DFT results

Calculations on TiPt4Al intermetallic (Cmmm) (+1% isotropic strain within the (001) plane) with optB88-vdW yield a DOS near EF (about ±0.2 eV) of 0.433 states/eV per atom.
Calculations on Ta2VCo (Immm) with DFT-PBEsol yield a theoretical VBM–CBM gap of 0.0 eV.
With DFT-PBEsol, we obtain for Zr2TaRu6In3 intermetallic (Cmmm) a volume per atom of 16 Å^3/atom.
With DFT-r2SCAN, we obtain for C2GeSn5 (P3m1) a volume per atom of 23 Å^3/atom.
With DFT-r2SCAN, we obtain for V2Ga intermetallic (I4/mmm) an ab-plane electron-phonon resistivity at 300 K of 21.25 micro-ohm cm, a c-axis resistivity due to electron-phonon scattering at 300 K of 108.6 micro-ohm cm, an electron-phonon coupling constant λ of 0.428 and a 300 K electron mean free path of 3.704 nm.
Calculations on CdZn2SSe2 (I-4m2) with DFT-PBEsol (remark: doubtful) yield a relative permittivity εr (electronic contribution, averaged over directions) of 7.292 and a n_avg (long-wavelength limit, mean over directions) of 2.700.
Calculations on the palladium silver antimonide Pd2AgSb (Fm-3m) with r2SCAN+rVV10 yield a DOS near EF (about ±0.2 eV) of 0.455 states/eV per atom and a mean magnitude of the group velocity on the Fermi surface of 6.976 10⁵ m/s.
Calculations on SrAg intermetallic (R-3m) with PET-MAD-S 1.6 (machine-learned potential) yield a ΔHf of -0.2 eV per atom.
With DFT-PBEsol, we obtain for the sodium scandium selenide NaScSe2 (R3m) a theoretical VBM–CBM gap of 1.2 eV.
Calculations on the scandium aluminum oxide ScAlO3 (R-3) with DFT-r2SCAN yield a volume per atom of 10 Å^3/atom. As measured, ScAlO3 (Pnma) has a volume of 9.30 Å³/atom (293 K, diffraction).
With CHGNet 0.3.0 (machine-learned potential), we obtain for NbPt2 (Immm) (+3% uniaxial strain along [010], other dimensions held) (remark: doubtful: it relaxed to a cell whose proportions differ from the given one's by over 8%) a lowest q = 0 optical phonon frequency ν_opt (minus sign if imaginary) of -75.76 1/cm.
Calculations on TaP2 (Immm) with DFT-r2SCAN (remark: doubtful) yield an electron-phonon coupling constant λ of 0.144 and a 300 K electron mean free path of 16.66 nm.
With DFT (LDA), we obtain for Ru3Ir intermetallic (P63/mmc) a ΔHf of -0.1 eV per atom.
Calculations on WC-type MoN (P-6m2) (+3.6% [11-20]/[0001] shear strain) with DFT (LDA) yield a theoretical VBM–CBM gap of 0.0 eV. As measured, unstrained MoN (hexagonal, ordered, P63mc) has a band gap of 0 eV (a metal, no gap).
Calculations on BiBr2I4Li2Tl (P1) with DFT-r2SCAN (remark: doubtful) yield a CBM effective mass of 0.62 m₀.
Calculations on the gallium aluminum nitride Ga5Al3N8 (R3m) with vdW-DF (remark: doubtful: it includes the strain energy of another functional's geometry) yield a ΔHf of -1.0 eV per atom.
With DFT-PBEsol, we obtain for BeCd3Se4 (I-42m) (on the lattice of BeZn3Se4) a lowest q = 0 optical phonon frequency ν_opt (minus sign if imaginary) of -29.41 1/cm.
With DFT-r2SCAN, we obtain for La2Ag3Si (Pmm2) (remark: doubtful: it relaxed to a cell whose proportions differ from the given one's by over 8%) an elastic-constant Debye temperature TD of 172.3 K.
With r2SCAN+rVV10, we obtain for the calcium rhodium nitride Ca2RhN2 (I4/mmm) a volume per atom of 16 Å^3/atom.
With DFT-r2SCAN, we obtain for Fe4Pt5 intermetallic (I4/mmm) a lowest q = 0 optical phonon frequency ν_opt (minus sign if imaginary) of 41.51 1/cm.
Calculations on Mn3FeAl4 intermetallic (P4/mmm) (+1.5% isotropic strain within the (110) plane) with DFT (LDA) yield a total magnetic moment per atom of 0.7 μB/atom.
Calculations on Ge3S3SeSn3Te2 (Cm) with PET-MAD-S 1.6 (machine-learned potential) yield a ΔHf of -0.2 eV per atom.
With DFT-HSE06, we obtain for the sodium oxide NaO3 (P21) (at 5 gigapascals) (remark: doubtful: the cell's symmetry or starting geometry may have kept it from a lower structure) a volume per atom of 11 Å^3/atom. Experimentally, NaO3 (Imm2) at ambient pressure has a volume of 13.33 Å³/atom (diffraction).
Calculations on GeHfO7SiSn (P1) (-3.6% uniaxial deformation along [001], cell otherwise fixed) with rev-vdW-DF2 yield a theoretical minimum direct band gap of 3.124 eV.